Crystal & Space group & Case & Functional & Remark & Result & lab value \\
\hline
SnPtS4 & P2/m & +1% biaxial strain in the (100) plane & LDA & doubtful: it includes the strain energy of another functional's geometry & elastic strain energy 4.797 meV per atom & - \\
β-molybdenum disilicide & - & - & LDA & without LO-TO splitting & maximum zone-center phonon frequency (no LO-TO splitting) 422 cm^-1 & MoSi2 (I4/mmm): highest zone-centre phonon 440 cm⁻¹ (Raman scattering) \\
pyrochlore silver tantalate & - & +2.4% biaxial strain in the (110) plane & GGA-PBEsol & - & calculated minimum vertical band gap 1.283 eV & - \\
Nb3MoN4 & P-6m2 & - & RPBE & - & mean density of states in a window of roughly ±0.2 eV centred on EF 0.276 states/eV per atom & - \\
LaB2 & P6/mmm & -1.5% biaxial strain in the (11-20) plane & GGA-PBEsol & - & lattice parameter a 3.265 Å; unit-cell parameter c 4.196 Å; ρ_calc 6.800 g cm⁻³; average nearest-neighbor distance 2.178 Å; shortest B–X distance (X in the first shell) 1.858 Å; longest B–neighbour distance in the first coordination sphere 1.915 Å & - \\
InGaPAs & P3m1 & -3% uniaxial strain along [0001] & HSE06@PBE & - & calculated VBM–CBM gap 0.77 eV & - \\
GaB2N2P & P3m1 & - & PET-OMat-S (machine-learned potential) & - & volume 9.9 Å3/atom & - \\
YScInN3 & Cmcm & - & GGA-PBE & - & calculated VBM–CBM gap 0.97 eV & - \\
Mn2ZrGeO6 & R3 & - & GGA-PBEsol & - & maximum spin magnetic moment on a single atom 4.322 μ_B & - \\
In2GaAs3 & P3m1 & - & GGA-PBEsol & - & C44 26.58 GPa; Poisson's ratio νH in the Hill approximation 0.282; hardness (Vickers, empirical estimate) 4.508 GPa; aggregate compressional wave velocity VP 4.234 km s⁻¹; transverse wave speed cT in a polycrystalline solid 2.331 km s⁻¹; Debye temperature from elastic constants 259.8 K & - \\
Nb2MoN3 & P-6m2 & +3% uniaxial strain along [1-100] & r²SCAN & - & average Poisson strain -0.726 % & - \\
Y2ScAlN4 & R3m & - & PET-OMat-S+D3(BJ) (machine-learned potential) & - & C44 122.2 GPa & - \\
Hf5Ti3N8 & C2/m & +3.6% shear strain between [010] and [001] & GGA-PBEsol & - & mean density of states in a window of roughly ±0.4 eV centred on EF 0.360 states/eV per atom; elastic strain energy 7.450 meV per atom; shearing stress (τ) 6.315 GPa & - \\
SrCaTi2O6 & Cmcm & - & revPBE & - & calculated minimum vertical band gap 2.096 eV & - \\
NiFe & Fmmm & -2% uniaxial strain along [100] & GGA-PBEsol & - & magnetic moment per atom 1.55 μ_B/atom & unstrained Fe0.5Ni0.5 (alloy, Fm-3m): saturation moment per atom 1.56 μB (single crystal, 300 K, disordered, volume magnetization) \\
NaLiNbS2 & P3m1 & - & vdW-DF-cx & - & formation energy per atom -1.04 eV per atom & - \\
Pd2NCl & P42 & - & GGA-PBE & - & lattice parameter a 7.235 Å; unit-cell parameter c 6.068 Å; ρ_calc 5.486 g cm⁻³; average nearest-neighbor distance 1.991 Å & - \\
W4SeTe7 & Pm & - & rev-vdW-DF2 & - & volume 24.9 Å3/atom & - \\
MnTiO2Br2 & Pmm2 & -1% uniaxial strain along [100] & LDA & - & maximum spin magnetic moment on a single atom 4.554 μ_B; elastic strain energy 0.757 meV per atom; uniaxial stress σ (positive in tension) -1.371 GPa & - \\
diamond-cubic Ge & Fd-3m & at 1.5 GPa & LDA & - & lattice parameter a 5.581 Å; ρ_calc 5.549 g cm⁻³; average nearest-neighbor distance 2.417 Å; ⟨d⟩ from the Ge site to its 4 NNs 2.417 Å & Ge (Fd-3m) at ambient pressure: density 5.323 g/cm³ (at STP); Ge (cubic, Fd-3m) at ambient pressure: a = 5.658 Å \\
Ba2Sn2N3F3 & Cm & - & r²SCAN & doubtful & mean density of states in a window of roughly ±0.2 eV centred on EF 0.219 states/eV per atom & - \\
CdHgSe2 & P3m1 & - & PET-OMAD-S (machine-learned potential) & - & formation energy per atom -0.38 eV per atom & - \\
CuPt-ordered InAlP2 & - & - & GW (G₀W₀@PBEsol) & - & calculated minimum vertical band gap 2.100 eV & In0.5Al0.5P (zincblende random alloy, F-43m): smallest direct gap 2.6 eV (film, low-temperature optical absorption) \\
rock-salt ZnO & Fm-3m & +0.8% biaxial strain in the (001) plane & GGA-PBEsol & without LO-TO splitting & maximum zone-center phonon frequency (no LO-TO splitting) 270 cm^-1 & unstrained ZnO (P63mc): highest zone-centre phonon 551.7 cm⁻¹ (single crystal, 10 K, inelastic neutron scattering) \\
Tl2ClI & Amm2 & - & HSE06@PBE & - & calculated minimum vertical band gap 2.095 eV & - \\
Na3BrI2 & P-3m1 & +2% biaxial strain in the (0001) plane & GGA-PBEsol & - & elastic strain energy 2.112 meV per atom; average in-plane stress (tensile positive) 0.548 GPa & - \\
TaWS2Se2 & P3m1 & +0.5% biaxial strain in the (0001) plane & r²SCAN & - & mean density of states in a window of roughly ±0.4 eV centred on EF 0.319 states/eV per atom & - \\
Tl2CsScF6 & I4/m & at 8 GPa & r²SCAN & - & lattice parameter a 6.073 Å; unit-cell parameter c 9.424 Å; ρ_calc 6.694 g cm⁻³; average nearest-neighbor distance 2.196 Å; shortest F–X distance (X in the first shell) 1.975 Å; longest F–neighbour distance in the first coordination sphere 2.009 Å & - \\
B3 aluminum phosphide & - & +1.2% biaxial strain in the (110) plane & TPSS & - & elastic strain energy 3.257 meV per atom; average in-plane stress (tensile positive) 2.106 GPa & - \\
ZrMoN2 & P-6m2 & -0.5% biaxial strain in the (0001) plane & PET-OMAD-S (machine-learned potential) & without LO-TO splitting & maximum zone-center phonon frequency (no LO-TO splitting) 583 cm^-1 & - \\
MoS2 (molybdenum disulfide) & - & two-dimensional structure, +1% biaxial strain in its plane & REBO (force field) & without LO-TO splitting & maximum zone-center phonon frequency (no LO-TO splitting) 500 cm^-1 & - \\
R8 silicon & - & - & LDA & - & volume 17.4 Å3/atom & Si (Fd-3m): volume 20.02 Å³/atom (298 K, diffraction) \\